Computed values

tetragonal intermetallic Ti8Ta4Co3Ni (No. 139); MACE-MPA-0 (machine-learned potential); bulk modulus K 158 GPa
monoclinic Y2Pd2Pt4Si (yttrium palladium platinum silicide) (No. 12); SOGGA11 (remark: doubtful: it includes the strain energy of another functional's geometry); enthalpy of formation -1.06 eV/atom
cubic intermetallic MgLaScIn (No. 216); v2-sregTM; DOS within ~0.4 eV of EF 0.764 states/eV per atom
Hf2ZnC (R-3m); r²SCAN+SOC; DOS within ~0.4 eV of EF 0.388 states/eV per atom
Ge6S3SeTe2 (P1), neutral Se-on-Te antisite (site 1 of 2), 24-atom cell, from the pure elements; WC (remark: doubtful: it includes the strain energy of another functional's geometry); formation enthalpy -0.48 eV
hexagonal intermetallic Ni3AuIn2 (No. 187), neutral indium antisite on the nickel site, 36 atoms per supercell, pure elements as reference; HSE (remark: doubtful: it includes the strain energy of another functional's geometry); formation enthalpy 0.18 eV
monoclinic Y6SiTe3S2 (No. 12), (100) face, 10.0 Å slab; r²SCAN+SOC; calculated bandgap 0.00 eV
tetragonal Nb5Te4 (niobium telluride) (No. 87), rhenium replacing niobium (12-fold site), 1 out of 25; PET-MAD-S 1.6 (machine-learned potential); substitutional energy 0.80 eV
Y2N (I41/amd); r²SCAN; DOS within ~0.4 eV of EF 0.823 states/eV per atom
cubic Mg3CdSe4 (magnesium cadmium selenide) (No. 215), copper replacing cadmium, 1 out of 8; r²SCAN; substitutional energy 2.13 eV
trigonal HfZr3Al2C2 (hafnium zirconium aluminum carbide) (No. 156), fluorine replacing carbon (next to 6 Zr), 1 out of 8; r²SCAN; substitutional energy -1.44 eV
ScAgSe2 (P212121), (100) surface, 4.0 Å film; HSE; calculated direct gap Eg,dir 2.945 eV
Mg4ZnIn5 (P4/mmm), (110) surface, 6.7 Å film; DFT-LDA (remark: doubtful); DOS within ~0.2 eV of EF 0.479 states/eV per atom
hexagonal cadmium(II) telluride, iron replacing cadmium, 1 out of 18; TASK; calculated maximum gap around the Fermi energy 1.018 eV; calculated energy separation between the highest filled and lowest empty states 0.000 eV; vs experiment: CdTe (P63mc): band gap 1.47 eV (film, UV-Vis absorption)
hexagonal intermetallic HfV6Sn6 (No. 191); r²SCAN; enthalpy of formation -0.19 eV/atom
trigonal ZrTi2Te6 (zirconium titanium telluride) (No. 162); r²SCAN+rVV10; DOS within ~0.4 eV of EF 0.417 states/eV per atom
orthorhombic FrHPo (No. 38), (010) face, 6.2 Å slab; HISS; valence band maximum below the vacuum level 2.39 eV
rhombohedral V2CS (No. 166), (11-20) face, 4.6 Å slab; HISS; calculated bandgap 0.00 eV
Y6Al2N (Fm-3m), (111) surface, 11.0 Å film; r²SCAN; workfunction 3.54 eV
tetragonal Sc5GeTe4 (No. 87), (100) face, 4.6 Å slab; HSE; DOS within ~0.2 eV of EF 0.385 states/eV per atom
hexagonal intermetallic Zr3Ru2NiGa3 (No. 189); optPBE-vdW; calculated bandgap 0.00 eV
SrCoGe2 (R-3m), (11-20) surface, 4.0 Å film; vdW-DF-cx (remark: doubtful: it includes the strain energy of another functional's geometry); surface formation energy 1.22 J/m^2
orthorhombic Pb3CdS4 (lead cadmium sulfide) (No. 44), (100) face, 10.1 Å slab; optB86b-vdW; CBM depth below vacuum 4.29 eV
Au5Cu (P-62m), (10-10) surface, 8.5 Å film; GGA-PBEsol (remark: doubtful); DOS within ~0.2 eV of EF 0.309 states/eV per atom